{"compound": "Rb2Cu2HfTe4", "space_group": "C2/m", "system": "(110) surface, 11.9 Å film", "method": "r2SCAN+SOC", "calculated smallest direct gap [eV]": 0.771}
{"compound": "CsAlSe2", "space_group": "Ama2, orthorhombic", "method": "N12-SX", "calculated smallest direct gap [eV]": 3.798}
{"compound": "In2GaP2Sb", "space_group": "I-4m2, tetragonal", "system": "(100) facet, 10.5 Å slab", "method": "r²SCAN", "calculated smallest direct gap [eV]": 0.718}
{"compound": "Cd3S2Se", "space_group": "Fdd2", "method": "HSE12", "calculated smallest direct gap [eV]": 2.161}
{"compound": "BiSbSe3", "space_group": "Pmn2_1, orthorhombic", "system": "nanosheet, 1-layer slab", "method": "DFT-LDA", "calculated smallest direct gap [eV]": 0.901}
{"compound": "BPSe4", "space_group": "I-4, tetragonal", "system": "(100) facet, 5.6 Å slab", "method": "WC", "calculated smallest direct gap [eV]": 1.515}
{"compound": "CaPSe3", "space_group": "P2_1/c, monoclinic", "method": "vdW-DF2", "calculated smallest direct gap [eV]": 2.162}
{"compound": "δ-GaSe", "space_group": "P63mc", "system": "sheet, 2 layers", "method": "r2SCAN+rVV10", "calculated smallest direct gap [eV]": 2.062, "experimental value": "GaSe (P63mc): band gap 3.0 eV (film, 2 layers, 77 K, scanning tunnelling spectroscopy)"}
{"compound": "ordered Rb2S0.5Se0.5", "space_group": "P4/mmm, tetragonal", "system": "(101) facet, 13.5 Å slab", "method": "HISS", "calculated smallest direct gap [eV]": 2.844}
{"compound": "ScAgF4", "space_group": "P2_1/c, monoclinic", "system": "(010) facet, 12.9 Å slab", "method": "HISS", "calculated smallest direct gap [eV]": 5.316}
{"compound": "In3Ga2P5", "space_group": "I-4m2", "method": "GGA-PBEsol", "calculated smallest direct gap [eV]": 0.860}
{"compound": "Y2BiSbO8", "space_group": "Cmmm, orthorhombic", "system": "(010) facet, 10.8 Å slab", "method": "r2SCAN+rVV10", "calculated smallest direct gap [eV]": 0.720}